Task: estimate the MS0 result for CdBi2SiN4 in I-42m (at 10 GPa).
Answer: V/N 15.0 Å³/atom

Q: What does r2SCAN+rVV10 give for Sc2Zr2BiSb in I4mm?
A: The V/N is 23.4 Å³/atom.

Q: What does vdW-DF3-opt2 give for Cu6SeS3 in R3?
A: The V/N is 15.3 Å³/atom.

Task: estimate the DFT-PBEsol result for W2Mo4Co3Ru in Amm2 (remark: doubtful).
Answer: V/N 13.8 Å³/atom

Task: estimate the r2SCAN+rVV10 result for NiRh3Al8 in Pm-3m.
Answer: V/N 16.0 Å³/atom

Task: estimate the optB88-vdW result for SiSeH2 in Cm.
Answer: V/N 20.4 Å³/atom

In experiments on Ta3Sn (Pm-3n), the volume is 18.36 Å³/atom (diffraction).
Q: What does HSE12s give for A15 Ta3Sn?
A: The V/N is 18.5 Å³/atom.

Task: estimate the DFT-HSE06 result for CoRu7 in Fm-3m.
Answer: V/N 12.9 Å³/atom

Q: What does SevenNet-0+D3(BJ) (machine-learned potential) give for Sr4Sb3AsH4 in Cm (remark: doubtful: it relaxed to a cell whose proportions differ from the given one's by over 8%)?
A: The V/N is 23.1 Å³/atom.

As measured, CdTlN3O6 (R3) has a volume of 14.07 Å³/atom (diffraction).
Q: What does DFT-PBEsol give for CdTlN3O6 in R3?
A: The V/N is 13.9 Å³/atom.

Q: What does DFT-PBEsol give for NbRh2Hg in I4/mmm (-1% biaxial strain in the (001) plane)?
A: The V/N is 15.5 Å³/atom.

Q: What does DFT-HSE06 give for Cs2MgSnCl6 in Fm-3m?
A: The V/N is 30.5 Å³/atom.

Task: estimate the DFT-HSE06 result for WGe5C6 in C222 (at 12 GPa).
Answer: V/N 11.6 Å³/atom

Task: estimate the MS0 result for Pt2Cd in P-3m1.
Answer: V/N 15.8 Å³/atom

Q: What does DFT-HSE06 give for Pd3Ag in Cmmm?
A: The V/N is 15.5 Å³/atom.

Task: estimate the DFT-r2SCAN result for In3NAsSb in P3m1 (+0.5% uniaxial strain along [1-100]).
Answer: V/N 25.9 Å³/atom

Q: What does DFT-PBEsol give for Sc2InGa3N6 in Pm?
A: The V/N is 10.5 Å³/atom.

Q: What does DFT (LDA) give for YAgSe2 in C2/m?
A: The V/N is 24.0 Å³/atom.

Task: estimate the SCAN+rVV10 result for In4SbAs3 in Pm-3m.
Answer: V/N 23.9 Å³/atom

Task: estimate the HISS result for Ta2Ru2CN in Pm.
Answer: V/N 12.3 Å³/atom

Task: estimate the r2SCAN+D3(BJ)-ATM result for TaW2CN2 in Cm.
Answer: V/N 10.4 Å³/atom

Experimentally, unstrained VB (Cmcm) has a volume of 9.43 Å³/atom (diffraction).
Task: estimate the DFT-r2SCAN result for CrB-type VB (-2.4% uniaxial strain along [010]).
Answer: V/N 8.8 Å³/atom

Task: estimate the HSE06+D3 result for HfZrS4 in P2/m.
Answer: V/N 23.2 Å³/atom

Q: What does MS0 give for CsHBrI in Pm (remark: doubtful: it relaxed to a cell whose proportions differ from the given one's by over 8%)?
A: The V/N is 45.9 Å³/atom.

Task: estimate the r2SCAN-L result for WPdNi in Cmcm.
Answer: V/N 13.7 Å³/atom

Task: estimate the DFT-PBEsol result for Ti4SbN2S in P-6m2.
Answer: V/N 12.9 Å³/atom

Q: What does DFT-PBEsol give for BaCaAu2Bi2 in C2/m?
A: The V/N is 28.4 Å³/atom.

As measured, unstrained LiNi2P2 (I4/mmm) has a volume of 13.04 Å³/atom (diffraction).
Q: What does DFT-HSE06 give for LiNi2P2 in I4/mmm (+4.5% biaxial strain in the (001) plane)?
A: The V/N is 13.3 Å³/atom.

Q: What does r2SCAN+SOC give for Zr4O2SbS in P-6m2?
A: The V/N is 16.2 Å³/atom.

Q: What does MACE-MPA-0 (machine-learned potential) give for KNaOsO4 in I-4 (remark: doubtful: it relaxed to a cell whose proportions differ from the given one's by over 8%)?
A: The V/N is 20.9 Å³/atom.

Q: What does MACE-MPA-0 (machine-learned potential) give for NaLiCdO2 in P3m1 (+3% biaxial strain in the (11-20) plane)?
A: The V/N is 13.5 Å³/atom.

Task: estimate the BEEF-vdW result for Ga4AlP4As in Imm2 (-1.6% biaxial strain in the (010) plane).
Answer: V/N 21.0 Å³/atom